Calculated properties

GGA-PBEsol run on C15 ZrCo₂ finished: volume = 13 Å³/atom; vs observed: volume = 13.89 Å³/atom (diffraction)
HSE run on In₂TaPO₈ (Cmmm, #65), at 6 gigapascals finished: volume = 11 Å³/atom
rVV10 run on C5H5BO4 (P21/c), +1.2% biaxial strain in the (001) plane finished: volume = 10 Å³/atom; vs observed: unstrained C5H5BO4 (P21/c): volume = 10.04 Å³/atom (100 K, diffraction)
MACE-MPA-0 (machine-learned potential) run on Pb2ZrTiO6 (Pmm2) (remark: doubtful: it relaxed to a cell whose proportions differ from the given one's by over 8%) finished: volume = 15 Å³/atom
HSE run on Ca-Ni-Al compound Ca₄Ni₄Al (C2/m, #12) finished: volume = 21 Å³/atom
r2SCAN+rVV10 run on C4H6Se4 (P21/c) finished: volume = 13 Å³/atom
HSE06+D3 run on In3GaSe3S (Cm), -2% biaxial strain in the (100) plane finished: volume = 27 Å³/atom
CHGNet 0.3.0 (machine-learned potential) run on MnGaGe (manganese gallium germanide) (P4/nmm, #129), +3.6% isotropic strain within the (001) plane (remark: doubtful: it relaxed to a cell whose proportions differ from the given one's by over 8%) finished: volume = 16 Å³/atom
MACE-MPA-0 (machine-learned potential) run on YMnGe₂ (yttrium manganese germanide) (Cmcm, #63) (remark: not the ground state) finished: volume = 19 Å³/atom
vdW-DF2 run on KCuH₃ (potassium copper hydride) (I4/mmm, #139) finished: volume = 14 Å³/atom
r²SCAN run on SrSbAsO6 (P-31m) finished: volume = 14 Å³/atom
GGA-PBEsol run on Re3Si (Pm-3n) finished: volume = 14 Å³/atom